| formula | symmetry | case | experimental value | theory | result |
|---|---|---|---|---|---|
| MgSc6Ir5 | Immm | - | - | r²SCAN+SOC | N(E) within ~0.4 eV of E$_{F}$ 0.325 states/eV per atom |
| orthorhombic MgCu$_{2}$SnSe$_{4}$ | Pmn2$_{1}$, orthorhombic | cadmium on the copper site (Cd$_{\mathrm{Cu}}$), site fraction 1/8 | - | r2SCAN | a 8.245 Å; b-axis length 7.105 Å; unit-cell edge length c 6.757 Å; doped-site bond distance d$_{avg}$, averaged over the 4 nearest neighbours 2.649 Å; atomic volume change ΔΩ/Ω$_{0}$ 2.925 % |
| trigonal HfMo$_{2}$S$_{6}$ | P$\bar{3}$1m, trigonal | - | - | r²SCAN+D3(BJ) | N(E) within ~0.4 eV of E$_{F}$ 0.514 states/eV per atom |
| monoclinic La$_{2}$CrO$_{6}$ | C2/c, monoclinic | nitrogen on the oxygen site (N$_{\mathrm{O}}$) (site 3 of 3), site fraction 1/24 | undoped La2CrO6 (C2/c): band gap 2.39 eV (powder, diffuse reflectance absorption edge) | r2SCAN | calculated largest energy gap near the Fermi level 1.321 eV; calculated energy gap between occupied and unoccupied states 1.321 eV |